Simulation summary

## Li$_{2}$HSeCl in Imma
PBEsol results
mean atomic volume: 19.5 Å³/atom

## CrHf4NbN6 in P-3m1, +1.2% uniaxial strain along [0001]
PBEsol results
calculated VBM–CBM gap: 0.00 eV

## BaSrZr2O6 in Imm2, at 20 GPa
HSE03 results
calculated E$_{g}$ (direct): 5.122 eV

## CsMn$_{2}$F$_{6}$ in Fd$\bar{3}$m
PBE+U results
calculated band gap on the k-point mesh, which may exceed the true gap (0 if below 0.1 eV): 0.00 eV

## Se in C2/m, at 6 GPa
r2SCAN results
a-axis length: 6.590 Å
b: 3.700 Å
cell parameter along the c axis: 5.169 Å
ρ$_{calc}$: 6.245 g/cm^3
average nearest-neighbor distance ⟨d$_{NN}$⟩: 2.620 Å
smallest first-neighbour distance of selenium: 2.602 Å
observed: Se (gray (metallic), hexagonal, P3121) at ambient pressure: density = 4.81 g/cm³ (293 K)

## C in Fd-3m
r2SCAN results
calculated VBM–CBM gap: 4.33 eV
observed: band gap = 5.47 eV (diamond)

## HfPI in P3m1
LDA results
orientationally averaged effective hole mass (harmonic average): 0.742 m_0
VRH shear modulus G: 25.90 GPa
modulus of elasticity (Hill average): 62.51 GPa
elastic modulus C$_{11}$: 106.5 GPa
elastic modulus C$_{12}$: 23.93 GPa

## tetragonal PbTiO3 in P4mm
GW (G0W0@PBE) results
calculated E$_{g}$ (direct): 4.540 eV

## Al$_{5}$InN$_{6}$ in P31m
r2SCAN results
effective mass of electrons: 0.30 m_0

## MgSiAs$_{2}$O$_{8}$ in Amm2, uniaxial strain ∥ [010]: -1%
PBEsol results
remark: doubtful
orientationally averaged effective hole mass (harmonic average): 3.061 m_0

## HAlO$_{2}$, two-dimensional (2D) nanosheet, +2.4% in-plane uniaxial strain perpendicular to the shortest lattice vector, other dimensions fixed
r2SCAN+D4 results
remark: doubtful: the differences between the cells may be largely numerical noise or rounding
orientationally averaged effective hole mass (harmonic average): 0.762 m_0

## CaBaZr$_{2}$O$_{6}$ in Amm2
PBE0@PBE results
calculated VBM–CBM gap: 5.99 eV

## LiSbTe$_{2}$ in Pmma
LDA results
mean atomic volume: 27.2 Å³/atom

## W$_{2}$CuAl$_{5}$ in P4/mmm, uniaxial strain ∥ [100]: +0.8%
SevenNet-l3i5 (machine-learned potential) results
energy relative to the unstrained structure: -0.079 meV/atom
uniaxial tensile stress (negative in compression): -0.210 GPa

## HfWO$_{5}$ in I4mm
LDA+U results
effective mass of electrons: 0.42 m_0

## TaW$_{3}$Mo$_{2}$ in Amm2
r2SCAN results
a-axis length: 3.186 Å
b: 4.514 Å
cell parameter along the c axis: 13.49 Å
ρ$_{calc}$: 15.82 g/cm^3
average nearest-neighbor distance ⟨d$_{NN}$⟩: 2.738 Å
smallest first-neighbour distance of tungsten: 2.725 Å

## GeBi2S2Te2, sheet, +3.2% uniaxial strain in its plane, at right angles to a shortest lattice vector, other dimensions held
PBEsol results
remark: without LO-TO splitting
highest-frequency Γ mode without LO–TO splitting: 229 1/cm

## Ge$_{2}$SiC in P3m1, 1 GPa
LDA results
mean atomic volume: 15.3 Å³/atom

## ZnVO3 in Cmcm
r2SCAN results
mean atomic volume: 14.0 Å³/atom

## HfGeSi$_{4}$O$_{12}$ in C2, 9 GPa
PBEsol results
effective mass of electrons: 0.55 m_0

## Sr$_{2}$TiNbO$_{6}$ in I4/m, uniaxial strain ∥ [100]: +1%
MACE-MPA-0 (machine-learned potential) results
energy relative to the unstrained structure: 0.831 meV/atom
uniaxial tensile stress (negative in compression): 2.039 GPa

## SnBiSbSe$_{4}$, two-dimensional (2D) nanosheet
PBE results
average nearest-neighbor distance ⟨d$_{NN}$⟩: 2.912 Å
vertical distance between the top and bottom atoms: 10.50 Å
a-axis length: 4.165 Å
average Se-site bond length (first coordination sphere): 2.977 Å

## InGaPSb in Pmm2
r2SCAN results
remark: doubtful: the gap is so narrow that the bands may be crossed or inverted
calculated E$_{g}$ (direct): 0.071 eV

## rock salt InTe, (001) biaxial strain, ε = +1%
PBE results
remark: without LO-TO splitting
highest-frequency Γ mode without LO–TO splitting: 88 1/cm